[GGA-PBE] hcp Ru (P6_3/mmc), pressure: 5 GPa: V/N = 13.5 Å^3/atom [measured: Ru (P63/mmc) at ambient pressure: volume = 13.57 Å³/atom (diffraction)]
[r²SCAN] wurtzite CdTe: V/N = 35.3 Å^3/atom [measured: CdTe (F-43m): volume = 34.01 Å³/atom (diffraction)]
[SevenNet-0 (machine-learned potential)] rhombohedral ordered AlP0.5Sb0.5 (R3m): V/N = 24.8 Å^3/atom
[GGA-PBEsol] MoAl3 (P4/mmm): V/N = 15.5 Å^3/atom [measured: MoAl3 (Cm): volume = 15.11 Å³/atom (diffraction)]